## Ge2SSe3, 2D slab
DFT-LDA results
calculated bandgap: 0.00 eV

## C7H6N4O (space group P-1)
HSE06+D3(BJ) results
calculated bandgap: 2.96 eV

## Co2S (space group Cmcm), +1.5% [001]/[100] shear strain
DFT-LDA results
calculated bandgap: 0.00 eV

## gamma-O2Te, +2% strain along [001], no Poisson relaxation
DSH+SOC results
remark: doubtful: a control may not isolate what it is meant to, or may not be quite as described
calculated bandgap: 5.12 eV
measured: unstrained O2Te (P41212): band gap = 3.58 eV (powder, 295 K, diffuse reflectance)

## Cu2SSe3SiZn (space group Cc)
evGW0@r²SCAN results
calculated bandgap: 1.40 eV

## LaTlS2 (space group Imma)
HSE06 hybrid DFT results
calculated bandgap: 0.61 eV

## C14H10Al2Cl4O4 (space group P-1)
r²SCAN+D4 results
calculated bandgap: 3.41 eV

## B2Co3Nb (space group P6/mmm)
TASK results
calculated bandgap: 0.00 eV

## Y3Si2C2 (space group I4/mmm), on the lattice of U3Si2C2
HSE06 hybrid DFT results
remark: doubtful: it relaxed to a cell whose proportions differ from the given one's by over 8%
calculated bandgap: 0.00 eV

## Al2Au2Cd2Sr (space group R-3m)
HISS results
calculated bandgap: 0.00 eV

## CaMoO8Tl2W (space group R3m)
r²SCAN50 results
calculated bandgap: 6.94 eV

## Al4CdP4S (space group R3m)
r2SCAN meta-GGA results
calculated bandgap: 2.08 eV

## Mg2O6SbY (space group R3)
LAK results
calculated bandgap: 4.39 eV

## PbHg3Te4 (space group Cm)
HSE06 hybrid DFT results
remark: doubtful: a label or description may not fit the structure that was computed
calculated bandgap: 0.00 eV

## AuNiPdZn3 (space group I4/mmm), ε_biax = +0.75% in the (110) plane
HSE06 hybrid DFT results
calculated bandgap: 0.00 eV

## B4Mg (space group Pnma), ε_biax = +1.2% in the (001) plane
MS-PBEl results
calculated bandgap: 0.32 eV

## Fe7Ni3PdPt3 (space group P4mm)
DFT (PBEsol) results
calculated bandgap: 0.00 eV

## AlGaOSc6 (space group I-4m2)
HSE06 hybrid DFT results
calculated bandgap: 0.00 eV

## Bi5InSr2 (space group Cmmm)
HSE03 results
calculated bandgap: 0.00 eV

## Hf2Ni2Pd2Sb4Ti (space group Pm), 8 GPa
HSE06 hybrid DFT results
calculated bandgap: 0.00 eV

## C18H8N4O2 (space group C2/m), -2% [100] uniaxial strain
r²SCAN+D3(BJ)-ATM results
calculated bandgap: 1.76 eV

## Al3Rh3Si (space group R-3m)
PBEsol+SOC results
calculated bandgap: 0.00 eV

## AlPd5 (space group P4/mmm)
HISS results
calculated bandgap: 0.00 eV

## PSb2Sc4Te (space group P4/mmm)
HSE06 hybrid DFT results
calculated bandgap: 0.00 eV